Simulation summary

Q: What does PET-OMAD-S (machine-learned potential) give for Fe2Si5 in P4/mmm?
A: The volume is 13 Å³ per atom.

Q: What does DFT (r2SCAN) give for MoAg in Cmmm (+1% biaxial strain in the (100) plane)?
A: The volume is 16 Å³ per atom.

Q: What does DFT (r2SCAN) give for HfTi₂N₃ in P3̄m1?
A: The volume is 10 Å³ per atom.

Experimentally, unstrained VO2 (P21/c) has a volume of 9.84 Å³/atom (diffraction).
Task: estimate the SevenNet-0 (machine-learned potential) result for VO₂ (vanadium(IV) oxide) in I4/mmm (ε_[001] = +3%, uniaxial).
Answer: volume 25 Å³ per atom

Q: What does DFT (PBE) give for ordered Ge₀.₇₅Si₀.₂₅O₂ in Cmmm ((100) plane strained biaxially by +0.5%)?
A: The volume is 9 Å³ per atom.

Task: estimate the PET-OMat-S (machine-learned potential) result for Fe₉MnPtPd in Pm.
Answer: volume 12 Å³ per atom

Experimentally, unstrained Zn2SiO4 (R-3) has a volume of 12.52 Å³/atom (diffraction).
Q: What does PET-OMat-S (machine-learned potential) give for Zn2SiO4 in I-42d (+0.75% biaxial strain in the (001) plane)?
A: The volume is 12 Å³ per atom.

Q: What does DFT (PBEsol) give for GeC₃O₈ in C2?
A: The volume is 9 Å³ per atom.

Task: estimate the MACE-MPA-0 (machine-learned potential) result for LaGdV₂O₆ in P4/mmm (remark: not the ground state).
Answer: volume 12 Å³ per atom

Task: estimate the SevenNet-l3i5 (machine-learned potential) result for Fe₃PtNi₈ in Pmmm.
Answer: volume 12 Å³ per atom

In experiments on unstrained CuInO2 (R-3m), the volume is 13.60 Å³/atom (diffraction).
Q: What does PET-OMat-S+D3(BJ) (machine-learned potential) give for delafossite CuInO2 in R-3m (-2% biaxial strain in the (0001) plane)?
A: The volume is 14 Å³ per atom.

Q: What does DFT (PBE) give for LaBiFe₂O₆ in R3?
A: The volume is 13 Å³ per atom.

Q: What does GFN1-xTB (tight binding) give for ordered Ge₀.₃₇₅Si₀.₆₂₅ in Cm?
A: The volume is 23 Å³ per atom.

Q: What does r²SCAN+rVV10 give for ordered Hf₀.₇₅Zr₀.₂₅O₂ in Pm3̄m?
A: The volume is 11 Å³ per atom.

Q: What does MACE-MPA-0 (machine-learned potential) give for Mg2SnGeO6 in Cm (-1.6% biaxial strain in the (100) plane)?
A: The volume is 12 Å³ per atom.

Q: What does EAM (force field) give for Co₂Cu₃Al₂ in R3m ((0001) plane strained biaxially by -0.5%)?
A: The volume is 13 Å³ per atom.

As measured, unstrained Sr2FeO3Cl (P4/nmm) has a volume of 15.72 Å³/atom (diffraction).
Task: estimate the DFT (PBEsol) result for Sr₂FeO₃Cl in P4/nmm (ε_[110] = -3%, uniaxial).
Answer: volume 15 Å³ per atom

Task: estimate the DFT (PBE) result for RuCu2Co3 in P3m1.
Answer: volume 12 Å³ per atom

In experiments on La (Fm-3m), the volume is 37.13 Å³/atom (diffraction).
Task: estimate the DFT (PBE) result for hcp lanthanum metal in P6₃/mmc.
Answer: volume 38 Å³ per atom

Measurements on Ba2FeMoO6 (Fm-3m) find a volume of 13.13 Å³/atom (diffraction).
Task: estimate the DFT (r2SCAN) result for double perovskite Ba2FeMoO6 in Fm-3m.
Answer: volume 13 Å³ per atom

Q: What does DFT (PBE) give for Sc₂AgTiN₄ in P6̄m2 ((0001) plane strained biaxially by -0.5%)?
A: The volume is 13 Å³ per atom.

Q: What does MACE-MPA-0 (machine-learned potential) give for Ir₂CoPdSi₈ in R3̄m?
A: The volume is 15 Å³ per atom.

As measured, Na (Im-3m) has a volume of 37.71 Å³/atom (5 K, diffraction).
Q: What does revPBE give for Na in Im-3m?
A: The volume is 38 Å³ per atom.

Task: estimate the PET-OMat-S (machine-learned potential) result for MgAuP in P6̄2m.
Answer: volume 18 Å³ per atom